DFT results

crystal & symmetry & case & functional & remark & result & measured \\
\hline
PbAg2GeO4 & I222 & - & HSE & - & ΔE_f -0.9 eV per atom & - \\
TiAu4 intermetallic & C2/m, monoclinic & - & PET-MAD-S 1.6 (machine-learned potential) & - & energy difference ΔE with respect to the I4/m phase 52.97 meV atom⁻¹ & - \\
NiZn7 & Fm-3m & -3.6% biaxial strain in the (111) plane & SCAN & - & electronic density of states near the Fermi level (within about 0.2 eV) 0.275 states/eV per atom & - \\
La2Cu2AlInGa4 & Pmm2, orthorhombic & under biaxial strain of +1.5% in the (100) plane & vdW-DF-C09 & - & electronic density of states near the Fermi level (within about 0.2 eV) 0.291 states/eV per atom & - \\
Sc4S3 & Cmmm & +2.25% shear strain between [010] and [100] & GGA-PBEsol & - & calculated E_gap 0.0 eV & - \\
iron ruthenium silicide FeRu5Si4 & P4/mmm, tetragonal & - & r²SCAN & not the ground state & bulk modulus B_0 268 GPa & - \\
silver rhenium fluoride Ag2ReF6 & P-3m1, trigonal & - & GGA-PBEsol & - & min. optical phonon freq. at Γ (imag. as negative) -100.8 cm⁻¹ & - \\
AgAlTiSe4 & I-4 & - & SevenNet-l3i5+D3(BJ) (machine-learned potential) & - & ΔE_f -0.7 eV per atom & - \\
CrB-type LaGa & Cmcm & - & GGA-PBEsol & - & electronic density of states near the Fermi level (within about 0.2 eV) 0.955 states/eV per atom; mean carrier speed at the Fermi energy 2.352 10⁵ m/s & - \\
CH6BF4N3 & R3m, rhombohedral & at 2 GPa & r2SCAN+D3(BJ) & - & cell volume per atom 8 Å³ per atom & CH6BF4N3 (R3m) at ambient pressure: volume = 9.73 Å³/atom (diffraction) \\
HfAu4Hg intermetallic & C2/m, monoclinic & - & GGA-PBEsol & without LO-TO splitting & highest optical phonon frequency at Γ 152 cm⁻¹ & - \\
MgPb3Se2Te2 & R3m, rhombohedral & under biaxial strain of -3% in the (10-10) plane & PET-OMat-S (machine-learned potential) & - & strain-induced change in total energy 11.01 meV atom⁻¹; mean in-plane normal stress in the tension-positive convention -1.376 GPa & - \\
tantalum vanadium rhodium antimonide Ta5VRhSb & Pmm2, orthorhombic & - & rev-vdW-DF2 & - & net magnetization 0.1 μ_B/atom & - \\
MnCo2In3 intermetallic & P4/mmm, tetragonal & - & LDA & - & ΔE_f 0.1 eV per atom & - \\
Ga4Al2P3As3 & Pm, monoclinic & ε_[100] = +3.6%, uniaxial & r²SCAN & - & a-axis lattice constant 7.057 Å; unit-cell parameter b 3.900 Å; c-axis lattice parameter 9.576 Å; ρ_calc 4.099 g/cm^3; average nearest-neighbor distance ⟨d_NN⟩ 2.400 Å; minimum first-shell coordination distance d_min of As 2.439 Å & - \\
Tl2SnSeTe & P21/m, monoclinic & - & r2SCAN50 & - & calculated E_gap 2.5 eV & - \\